First-principles data

At the PBEsol+DMFT level, RhNdSi3 (I4mm, no. 107) shows a maximum long-time d-shell magnetic moment in the paramagnetic phase of 0.004 Bohr magnetons and a largest unscreened (instantaneous) d-shell local moment of 1.139 Bohr magnetons. At the PET-OMAD-S (machine-learned potential) level, neutral V_{Zn} in Zn2Pt7Ca3 (C2/m, no. 12) (36-atom simulation cell, with respect to the elemental phases) shows a ΔE_f of 1.67 eV. At the WC level, Li3Ba3SbBi2 (P-62m, no. 189) shows a hole effective mass m_h* harmonically averaged over directions of 0.155 m₀. According to HSE06, Ni3V2O8 (Cmce) has a unit-cell edge length a of 5.930 angstrom, a b of 11.38 angstrom and a c of 8.235 angstrom. Measurements on it find a = 5.927, b = 11.377, c = 8.233 Å (orthorhombic Kagome-staircase, 300 K, Cmca setting, powder XRD, on the paper's own axes). According to PBEsol, the (010) face of Cs2NH5 (Cm, no. 8) (8.8 Å slab) has a VBM depth below vacuum of 3.22 eV. At the HSE06 level, the (001) face of RhAsP (P21/c, no. 14) (11.0 Å slab) shows a computed E_g of 0.00 eV. According to DD-RSH-CAM, a neutral Cs interstitial in Cs3GeF7 (P4/mbm) (44-atom cell) has a computed electronic gap between occupied and empty levels of 5.511 eV, a total spin magnetic moment of the cell of 1 Bohr magnetons and a maximum spin magnetic moment on a single atom of 0.227 Bohr magnetons. At the r2SCAN level, Cr_{Si} in HP3-silicon disulfide (site fraction 1/8) shows a unit-cell edge length a of 5.515 angstrom, a c of 8.887 angstrom, a mean distance between the dopant and its 4 nearest neighbours of 2.138 angstrom and a relative change in volume per atom of 0.744 %. According to rVV10, WSnSe4 (P2/m, no. 10) has a computed E_g of 0.00 eV. At the PET-MAD-S 1.6 (machine-learned potential) level, neutral V_{N} (site 1 of 3) in AlB3N3As (Pm, no. 6) (32-atom simulation cell, with respect to the elemental phases) shows a ΔE_f of 3.45 eV. At the MACE-MPA-0 (machine-learned potential) level, Cs substituting for K in KAuS3 (C2/c) (1 in 6) (remark: doubtful: it relaxed to a cell whose proportions differ from the given one's by over 8%) shows a substitution energy of -0.11 eV. According to HSE06, the (110) face of InRhZrMg (F-43m, no. 216) (7.0 Å slab) (remark: doubtful: it includes the strain energy of another functional's geometry) has a surface energy γ of 1.48 J m⁻². According to HSE06, a (10-10) surface slab of InAuZr (about 12 Å thick, orientation given in the ordered crystal's axes, with copper in place of the outermost gold) has a density of states within about 0.2 eV of the Fermi energy of 0.295 states/eV per atom, a spin polarization ratio near the Fermi energy of -4.87 % and a maximum spin magnetic moment on a single atom of 0.598 Bohr magnetons. At the vdW-DF3-opt2 level, Sn6CuAu3Pd2 (C2/m, no. 12) shows a density of states within about 0.4 eV of the Fermi energy of 0.369 states/eV per atom. According to r2SCAN, neutral Al_{Ni} in Al4NiRh3 (P4/mmm, no. 123) (32-atom simulation cell, with respect to the elemental phases) has a ΔE_f of 1.60 eV. According to r2SCAN, Sn_{Sb} in Nb2CSb (R-3m, no. 166) (site fraction 1/13) has a density of states within about 0.4 eV of the Fermi energy of 0.627 states/eV per atom.